DFT results

monoclinic zirconium oxide in P2_1/c
functional: DFT (PBE)
remark: doubtful: it includes the strain energy of another functional's geometry
ΔHf: -3.43 eV/atom
experimental value: formation enthalpy -1080 kJ/mol (monoclinic, 298 K)

Li4Cl3Br in R-3m
functional: DFT (PBE)
ΔHf: -1.78 eV/atom

monoclinic Cd6SSe2Te3 in Cm
functional: SevenNet-l3i5 (machine-learned potential)
ΔHf: -0.53 eV/atom

B11 AgTi in P4/nmm
functional: DFT (PBEsol)
ΔHf: -0.08 eV/atom
experimental value: formation enthalpy -3.199 kJ/mol (powder, direct synthesis calorimetry)